Crystal  Symmetry  Case  expt.  Theory  Remark  Result
Ti3Sn  Cmcm  -  -  DFT (PBE)  -  net moment 0.00 μB per atom
ZnScGaO4  R3m, no. 160  -  -  r2SCAN+rVV10  -  energy of formation -2.63 eV per atom
(NS2)(AsF6)  C2/m  -  -  r2SCAN+D4  -  volume 15.5 Å³ per atom
TaON  Pca21, no. 29  -  TaON (P21/c): volume 10.76 Å³/atom (diffraction)  HSE06 hybrid DFT  -  volume 10.3 Å³ per atom
KAgSe  P-6m2, no. 187  -  -  r2SCAN meta-GGA  -  electronic permittivity by r2SCAN 6.97
MnRh2P  Fm-3m, no. 225  -  -  r2SCAN meta-GGA  -  volume 13.4 Å³ per atom
Cs10Cu9Br6Cl14  Imm2  -  -  r2SCAN meta-GGA  the magnetic order is undecided  largest atomic moment 0.18 μB; magnetisation 0.01 T; size of the spin polarisation at Fermi level 89 %; lead of parallel spins over the best other order 1 meV per magnetic atom
Zr2TlGe2Te2  I4/mmm, no. 139  -  -  r2SCAN meta-GGA  -  net moment 0.03 μB per atom
CsB6  Pm-3m, no. 221  -  -  DFT (PBE)  -  bulk modulus 129 GPa
CaGaSn  P63/mmc  -  -  r2SCAN+rVV10  -  density 5.02 g/cm³; energy above competing phases -24 meV/atom; cohesive energy 3.52 eV/atom; states at Fermi level 0.11 per eV per atom
Pr6Ni4O13  Amm2, no. 38  -  -  r2SCAN+U  -  volume 13.2 Å³ per atom
RbLiZnBr4  I-4, no. 82  -  -  r2SCAN meta-GGA  -  density 3.41 g/cm³; cohesive energy 2.84 eV/atom
CeMg2Ni8B  R-3m, no. 166  -  -  r2SCAN meta-GGA  -  net moment 0.00 μB per atom
Mn3Fe2Ga  I41md, no. 109  -  -  r2SCAN meta-GGA  -  net moment 0.00 μB per atom
Ni(OH)3·H2O  Pc, no. 7  -  -  r2SCAN meta-GGA  -  net moment 0.10 μB per atom
CrCoB  Pnma, no. 62  -  -  DFT (PBE)  -  bulk modulus 295 GPa
Ba2LaTaO6  C2/m, no. 12  -  -  DFT (PBE)  -  volume 16.4 Å³ per atom
MgAuIn  P42/mmc, no. 131  -  -  r2SCAN meta-GGA  -  density 8.30 g/cm³; energy above competing phases 7 meV/atom; cohesive energy 2.97 eV/atom; states at Fermi level 0.39 per eV per atom
Ta2BCl2  P-3m1  -  -  r2SCAN+rVV10  -  density 8.60 g/cm³; energy above competing phases 53 meV/atom; cohesive energy 6.32 eV/atom; states at Fermi level 0.17 per eV per atom
xifengite (Fe5Si3)  -  -  ordered moment 1.55 μB (Mn5Si3 type, for Fe, other of two inequivalent Fe sites), saturation magnetisation 0.75 T  DFT (PBE)  -  largest atomic moment 1.81 μB; magnetisation 0.98 T; size of the spin polarisation at Fermi level 37 %; lead of parallel spins over the best other order 2 meV per magnetic atom
Sr3La6Co2N9  I4/mmm, no. 139  -  -  r2SCAN meta-GGA  -  energy of formation -1.17 eV per atom
rutile FeF2  P42/mnm  start: HSE06  -  spin-polarised G₀W₀@HSE06 (with PBE+U's spin-orbit coupling added)  -  band gap by G0W0 from HSE06 with spin-orbit coupling 5.45 eV; splitting of the conduction edge between the spins by G0W0 from HSE06 with spin-orbit coupling 0.00 eV; margin from the conduction edge up to the lowest empty d level by G0W0 from HSE06 with spin-orbit coupling 1.73 eV
Ba4AgCu2FeO8  P42/mmc, no. 131  -  -  r2SCAN+U  -  density 6.37 g/cm³; energy above competing phases 44 meV/atom
Sr2CmTaO6  Pc, no. 7  -  -  r2SCAN meta-GGA  -  density 7.90 g/cm³; energy above competing phases 34 meV/atom; cohesive energy 6.55 eV/atom